| Compound | Space group | System | Method | Remark | Result | experiment |
|---|---|---|---|---|---|---|
| L10 FeNi | P4/mmm | +2% biaxial strain in the (001) plane | PW91 | - | density of states within about 0.2 eV of the Fermi level 0.639 states/eV per atom; mean Fermi velocity 4.567 10⁵ m/s; spin polarisation near the Fermi level -45.58 %; largest spin moment on one atom 2.636 μB | unstrained Fe0.5Ni0.5 (alloy, Fm-3m): ordered moment = 2.54 μB (single crystal, for Fe, 300 K, disordered, neutron scattering) |
| MgSiN2 | R3m | (0001) plane strained biaxially by +3%, remaining dimensions unchanged | HSE06@PBE | - | calculated band gap 2.43 eV | unstrained MgSiN2 (wurtzite-type superstructure, orthorhombic, Pna21): band gap = 5.6 eV (powder, X-ray absorption and emission spectroscopy) |
| SnS2O6 | Pa-3 | - | DFT (PBE) | - | volume 14.8 Å³ per atom | - |
| HfTi5Si6 | Pmmm | at 5 gigapascals | DFT (r2SCAN) | - | volume 14.4 Å³ per atom | - |
| Ir2RhAl3 | P4/mmm | - | PET-OMat-S (machine-learned potential) | - | lowest optical phonon at the zone centre (negative if imaginary) 90.33 cm⁻¹ | - |
| CoCu4 | R-3m | - | DFT (PBEsol) | - | calculated band gap 0.00 eV | - |
| Co6ZrSiGe5 | P-6m2 | - | DFT (PBEsol) | - | volume 12.6 Å³ per atom | - |
| PbSi4C5 | I-4 | - | DFT (LDA) | - | volume 11.2 Å³ per atom | - |
| WV3O8 | Cmmm | - | HSEsol | - | net moment 0.42 μB per atom | - |
| GeSb2Se4 | R3m | - | DFT (LDA) | doubtful: it includes the strain energy of another functional's geometry | energy relative to the I-4m2 structure -68.93 meV/atom | - |
| ZrNbIr2 | Amm2 | - | BLYP | - | volume 18.4 Å³ per atom | - |
| Ba2NF | P-3m1 | (0001) in-plane biaxial strain of +4.5% | CHGNet 0.3.0 (machine-learned potential) | - | energy relative to the unstrained cell 19.13 meV/atom; mean in-plane stress, positive in tension 2.763 GPa | - |
| Be2CrCo | Fm-3m | - | MACE-MPA-0 (machine-learned potential) | - | shear modulus (Hill average) 94.50 GPa; Young's modulus (Hill average) 239.2 GPa; elastic constant C11 242.3 GPa; elastic constant C12 133.8 GPa; elastic constant C44 137.0 GPa; Poisson's ratio (Hill average) 0.266 | - |
| TaNb | P4/nmm | P4/nmm-type order, 25% pairs of dissimilar atoms | DFT (PBE) | - | density of states within about 0.4 eV of the Fermi level 1.363 states/eV per atom | - |
| Cd3In2Ge3C2 | P-6m2 | at 3 gigapascals | MS2 | - | calculated band gap 0.00 eV | - |
| In2AlNSb2 | I-4m2 | (001) in-plane biaxial strain of -2% | DFT (PBEsol) | - | density of states within about 0.2 eV of the Fermi level 0.331 states/eV per atom; mean in-plane stress, positive in tension -0.657 GPa | - |
| TaPt3 | Pmmn | - | DFT (PBEsol) | - | density of states within about 0.2 eV of the Fermi level 0.554 states/eV per atom | - |
| Co2Cu3 | R-3m | (0001) in-plane biaxial strain of +1% | DFT (PBE) | - | lattice constant a 2.536 Å; lattice constant c 31.52 Å; density 8.755 g/cm³; mean distance to the nearest neighbour 2.536 Å; shortest distance from Cu to its first shell of neighbours 2.536 Å; longest distance from Cu to its first shell of neighbours 2.580 Å | - |
| wurtzite InN | - | (0001) in-plane biaxial strain of +0.75% | PET-OMAD-S (machine-learned potential) | without LO-TO splitting | top optical phonon 546 cm⁻¹ | InN (F-43m): highest zone-centre phonon = 457 cm⁻¹ (film, Raman scattering) |
| Zn3S2Se | P3m1 | - | DFT (PBEsol) | - | static permittivity 9.5 | - |
| TaNbMo2C2 | P3m1 | P3m1 order with 40% unlike pairs | PET-OMat-S (machine-learned potential) | - | volume 13.3 Å³ per atom | - |
| Mg10TlGa | C2 | - | DFT (r2SCAN) | - | volume 21.8 Å³ per atom | - |
| Ga2PSb | P3m1 | - | DFT (r2SCAN) | - | volume 24.4 Å³ per atom | - |
| Cd4PTe2Br | Pmm2 | +2.4% uniaxial strain along [100] | optB88-vdW | - | calculated band gap 0.24 eV | - |